Simulation summary

SnSiGe2 (C2/m), -2% biaxial strain in the (001) plane by GFN1-xTB (tight binding) => energy difference ΔE with respect to the unstrained lattice 7.162 meV/atom, average in-plane stress (tensile positive) -2.267 GPa
Sr2SnTiO6 (strontium tin titanium oxide) (I4/m, No. 87), -0.5% biaxial strain in the (100) plane by PBEsol (remark: without LO-TO splitting) => top zone-centre optical mode 793 cm⁻¹
Na2PtO2 (sodium platinum oxide) (Immm, No. 71), -2.4% biaxial strain in the (001) plane by TPSS => hole conductivity effective mass (directional harmonic mean) 2.286 m_e
In6NBr3 (Fm-3m, No. 225), on the lattice of Li6NBr3 by PBEsol => near-Fermi-level density of states (DOS, window half-width ≈ 0.2 eV) 0.546 states/eV per atom
Pb2TiSnO6 (lead titanium tin oxide) (P4mm, No. 99), +3.6% biaxial strain in the (110) plane by MACE-MPA-0 (machine-learned potential) => energy difference ΔE with respect to the unstrained lattice 18.40 meV/atom, average in-plane stress (tensile positive) 5.476 GPa
InGaO3 (indium gallium oxide) (R-3, No. 148), at 16 GPa by PBEsol => hole conductivity effective mass (directional harmonic mean) 2.342 m_e
zincblende AlP by PBE => mean clamped-ion dielectric constant 8.141, orientationally averaged refractive index in the long-wavelength limit 2.853, birefringence (ne − no) 0.000 [experiment: electronic permittivity = 7.54, refractive index = 3 (zincblende, 298 K)]
CaMgGe (calcium magnesium germanide) (F-43m, No. 216), -1% biaxial strain in the (111) plane by PBE+D3 => energy difference ΔE with respect to the unstrained lattice 1.357 meV/atom, average in-plane stress (tensile positive) -0.882 GPa
InAl2As2P (P3m1, No. 156) by PBEsol => hole conductivity effective mass (directional harmonic mean) 0.214 m_e, Hill shear modulus 36.52 GPa, E_VRH 93.38 GPa, C11 126.3 GPa, C12 46.29 GPa
NiCu2Al3 intermetallic (Fmm2, No. 42) by PBEsol => D_calc 5.272 g/cm3, average nearest-neighbor distance 2.418 Å, lattice constant a 4.791 Å, cell parameter along the b axis 8.734 Å, unit cell dimension c 8.030 Å, average distance from the Ni site to its 13 nearest neighbors 2.834 Å
Ca2PI (R-3m, No. 166), +1.2% uniaxial strain along [11-20] by PBE => hole conductivity effective mass (directional harmonic mean) 0.725 m_e, energy difference ΔE with respect to the unstrained lattice 0.790 meV/atom, uniaxial stress (tension positive) 0.728 GPa
AuSbPI (Pmc2_1, No. 26), at 4 GPa by r2SCAN+D3(BJ) => near-Fermi-level density of states (DOS, window half-width ≈ 0.2 eV) 0.409 states/eV per atom
Ca2SiCO6 (R32, No. 155) by SevenNet-l3i5 (machine-learned potential) => C44 28.34 GPa
TiW (Cmmm) by PBEsol => lattice constant a 3.141 Å, cell parameter along the b axis 4.519 Å, unit cell dimension c 4.407 Å, D_calc 12.30 g/cm3, average nearest-neighbor distance 2.706 Å, minimum first-shell distance around Ti 2.706 Å
inverse spinel MgGa2O4 (Imma), -0.8% uniaxial strain along [010] by r2SCAN => energy difference ΔE with respect to the unstrained lattice 0.575 meV/atom, uniaxial stress (tension positive) -2.280 GPa
AlNbO4 (aluminum niobium oxide) (Cmmm, No. 65), +2% uniaxial strain along [001] by PBE => energy difference ΔE with respect to the unstrained lattice 4.854 meV/atom, uniaxial stress (tension positive) 7.372 GPa
B2 MnAu (Pm-3m) by r2SCAN => total magnetic moment per atom 0.00 μB per atom
TiSnTe4 (titanium tin telluride) (P3m1, No. 156) by PBE+D3(BJ) => D_calc 6.580 g/cm3, average nearest-neighbor distance 2.857 Å, lattice constant a 3.926 Å, unit cell dimension c 12.80 Å, average distance from the Te site to its 3 nearest neighbors 2.859 Å
Co2Si (cobalt silicide) (P6_3/mmc, No. 194) by PBE => atomic volume 10.7 Å^3/atom [experiment: Co2Si (Pnma): volume = 10.89 Å³/atom (diffraction)]
TaSi3C4 (P3m1, No. 156), +1.6% uniaxial strain along [0001], other dimensions held by PBE => near-Fermi-level density of states (DOS, window half-width ≈ 0.2 eV) 0.367 states/eV per atom
NbWMo5 (Fmm2), +1.6% uniaxial strain along [001], other dimensions held by PBEsol => average nearest-neighbor distance 2.725 Å, minimum first-shell distance around W 2.727 Å, distance from tungsten to the furthest atom in its first coordination sphere 2.740 Å
WGeO4 (P4/mmm, No. 123) by r2SCAN (remark: doubtful: it includes the strain energy of another functional's geometry) => formation energy -1.53 eV atom⁻¹
Al3P2As (P3m1) by GLLB-SC => calculated minimum direct energy gap 3.543 eV
MnCoAlSi (manganese cobalt aluminum silicide) (F-43m, No. 216) by optB88-vdW => mean magnitude of the group velocity on the Fermi surface 3.287 10⁵ m/s, Hill shear modulus 110.3 GPa, E_VRH 280.6 GPa, C11 343.5 GPa, C12 136.0 GPa, C44 114.9 GPa